Pd2AgCu2In (space group P-6m2), at 12 GPa; WC; density of states within about 0.2 eV of the Fermi energy 0.350 states/eV per atom
CsVCl6 (space group R-3m); PBEsol; formation energy per atom -1.31 eV per atom
Cs2RuCl5Br (space group I4mm), -1.5% uniaxial strain along [100]; AM05; net magnetization 0.22 μ_B/atom
LaMnGe (space group P4/nmm), +1% uniaxial strain along [001]; PBEsol; atomic volume 20.5 Å^3/atom
CaHgAs (space group C2/m); PBEsol; G_Hill 21.62 GPa; Young's modulus (Voigt–Reuss–Hill average) 56.92 GPa; Voigt-Reuss-Hill Poisson ratio ν_VRH 0.316; polycrystalline longitudinal sound velocity 3.385 km/s; transverse wave speed cT in a polycrystalline solid 1.755 km/s; Debye temperature ΘD from the average sound velocity 200.3 K
CaGaAsO (space group P6_3mc); SevenNet-l3i5 (machine-learned potential); G_Hill 26.02 GPa; Young's modulus (Voigt–Reuss–Hill average) 67.41 GPa; C11 104.2 GPa; C12 48.79 GPa; C13 30.61 GPa; C33 77.12 GPa
Fe5GaCd2 (space group P4/mmm), on the lattice of Fe5GaAl2; PBEsol+DMFT; largest screened d-shell local moment in the paramagnetic phase 2.281 μB; max. instantaneous d moment 2.554 μB
Y4H11F (space group Cm); PBEsol; formation energy per atom -0.95 eV per atom
Pb3TaTi2O9 (space group P-3m1); SCAN (remark: doubtful: it includes the strain energy of another functional's geometry); formation energy per atom -2.48 eV per atom
Pb2Ge3C (space group Cm); vdW-DF3-opt2; atomic volume 24.1 Å^3/atom
NiTe2O6F2 (space group P-3); r²SCAN+rVV10; me* 0.54 m₀
ZrSnPt3Se10 (space group P3m1), +0.8% biaxial strain in the (0001) plane; r²SCAN+rVV10+SOC; density of states within about 0.4 eV of the Fermi energy 0.158 states/eV per atom
Hf4CAs (space group I41md); SevenNet-0 (machine-learned potential); atomic volume 20.0 Å^3/atom
Y3Sc2SiTe5 (space group C2/m); PET-OMat-S (machine-learned potential); atomic volume 29.6 Å^3/atom
HfPtVS6 (space group P312); rev-vdW-DF2; atomic volume 19.6 Å^3/atom
FeGa3 (space group P42/mnm), -1.5% uniaxial strain along [100]; HSE06; calculated smallest direct gap 1.525 eV; strain energy 2.127 meV per atom; uniaxial normal stress (compression negative) -2.726 GPa
3C-SiC (space group F-43m), -1% biaxial strain in the (111) plane; GW (G0W0 from PBE); calculated smallest direct gap 5.570 eV [experimental value: unstrained SiC (3C, F-43m): smallest direct gap = 6.0 eV (298 K)]
CrPtGa (space group P3m1); MS2; net magnetization 1.29 μ_B/atom
Co3Ni (space group P6_3/mmc), at 8 GPa; LDA; density of states within about 0.2 eV of the Fermi energy 0.705 states/eV per atom; spin polarisation near the Fermi level -50.98 %; maximum local spin moment 1.553 μB
monoclinic AgCNS, -1.5% uniaxial strain along [100]; r2SCAN; atomic volume 17.8 Å^3/atom [experimental value: unstrained AgCNS (C2/c): volume = 17.71 Å³/atom (diffraction)]
C2F6Hg2O6S2 (space group P-1), at 1.5 GPa; HSE06+D3 (remark: doubtful); hole conductivity effective mass (directional harmonic mean) 5.088 m₀
Ag4Ir5 (space group I4/mmm); MACE-MPA-0 (machine-learned potential); atomic volume 15.8 Å^3/atom
Y3Rh2LiIn3 (space group P-62m); PET-OMAD-S (machine-learned potential) (remark: without LO-TO splitting); highest Γ-point phonon frequency 439 1/cm
Mo3Cr2 (space group P4/mmm), +2.4% uniaxial strain along [001]; OFR2; density of states within about 0.2 eV of the Fermi energy 0.629 states/eV per atom; strain energy 9.026 meV per atom; uniaxial normal stress (compression negative) 8.802 GPa